First-principles data

Task: estimate the Stillinger-Weber (force field) result for Cd₅ZnSe₃Te₃ [No. 156] (remark: without LO-TO splitting).
Answer: highest zone-center phonon 290 cm-1

Task: estimate the revM06 result for K₄CdCl₆ [No. 167] (+3% (0001) biaxial strain, out-of-plane dimension fixed).
Answer: calculated smallest direct gap 6.948 eV

Q: What does r2SCAN meta-GGA give for PtPdSi [No. 38]?
A: The volume is 14.3 Å³/atom.

Q: What does GGA-PBEsol give for matlockite-type BaFI?
A: The volume is 28.0 Å³/atom.
Experiment gives it a volume of 28.74 Å³/atom (diffraction).

Q: What does r²SCAN+D3(BJ) give for MgCdSn4O6 [Pm] (+2% biaxial strain in the (001) plane, other dimensions held)?
A: The energy relative to the unstrained cell is 3.481 meV/atom and the mean in-plane stress, positive in tension is 1.786 GPa.

Task: estimate the GGA-PBEsol result for ordered Sn₀.₃₇₅Ge₀.₆₂₅S [No. 8] (Cm atomic arrangement with 25% mixed pairs).
Answer: volume 20.8 Å³/atom

Q: What does DD-RSH-CAM give for BiGaO₃ [No. 167]?
A: The calculated band gap is 3.92 eV.

Q: What does TASK give for HfFe₂Ge [No. 225] (remark: doubtful)?
A: The electron effective mass is 1.46 m_e.

Q: What does AM05 give for WV₂C [No. 63] (uniaxial [100] strain of +3%)?
A: The density of states within about 0.2 eV of the Fermi level is 0.489 states/eV per atom.

Task: estimate the r2SCAN meta-GGA result for CoSnNi₆ [No. 123].
Answer: formation energy -0.04 eV/atom

Q: What does TASK give for RbNiO6I [P312] (at 6 GPa) (remark: doubtful)?
A: The hole mass (harmonic mean over directions) is 3.700 m_e.

Q: What does SevenNet-0 (machine-learned potential) give for Cs₂LiVI₆ [No. 164] (uniaxial [0001] strain of +1%)?
A: The volume is 41.9 Å³/atom.

Task: estimate the r2SCAN meta-GGA result for Hg₃Zn₄S₃Te₄ [No. 160].
Answer: formation energy -0.42 eV/atom

Task: estimate the GGA-PBEsol result for TaIr3Al2 [P4/mmm].
Answer: bulk modulus 267 GPa

Task: estimate the BEEF-vdW result for C₅H₃Cl₂N [No. 42].
Answer: volume 15.3 Å³/atom

Q: What does PET-OMAD-S+D3(BJ) (machine-learned potential) give for Cs₂GeTe₂ [No. 72] (remark: without LO-TO splitting)?
A: The highest zone-center phonon is 165 cm-1.

Q: What does HSE06 hybrid DFT give for TaRu₄Au [No. 216] (fixed TaFe₄Au cell)?
A: The Poisson's ratio (Hill average) is 0.391, the longitudinal speed of sound in a polycrystal is 5.743 km/s, the transverse speed of sound in a polycrystal is 2.431 km/s and the elastic Debye temperature is 339.8 K.

Q: What does LAK give for CsRb₂MnO₄ [No. 121] (at 1.5 gigapascals)?
A: The largest spin moment on one atom is 1.749 μB.

Task: estimate the r2SCAN meta-GGA result for MgZn₆S₆Se [No. 160] (+2% isotropic strain within the (0001) plane).
Answer: lattice constant a 3.939 Å, lattice constant c 65.52 Å, density 3.892 g/cm³, mean distance to the nearest neighbour 2.357 Å, shortest distance from S to its first shell of neighbours 2.332 Å and longest distance from S to its first shell of neighbours 2.452 Å

Task: estimate the r2SCAN meta-GGA result for Ac2S2Te [P-3m1].
Answer: lowest optical phonon at the zone centre (negative if imaginary) 60.55 cm⁻¹

Q: What does DFT-LDA give for Bi₂Ir₂O₇ [No. 227]?
A: The formation energy is -1.37 eV/atom.

Q: What does DFT-LDA give for Sc6ZrTiO2 [Cm] (on the lattice of Sc6HfZrO2)?
A: The density of states within about 0.2 eV of the Fermi level is 1.242 states/eV per atom.

Task: estimate the HSE06+D3 result for AsOF [No. 9] (+3% isotropic strain within the (100) plane).
Answer: volume 18.4 Å³/atom

Q: What does GGA-PBEsol give for PtSTe [No. 216]?
A: The calculated band gap is 0.60 eV.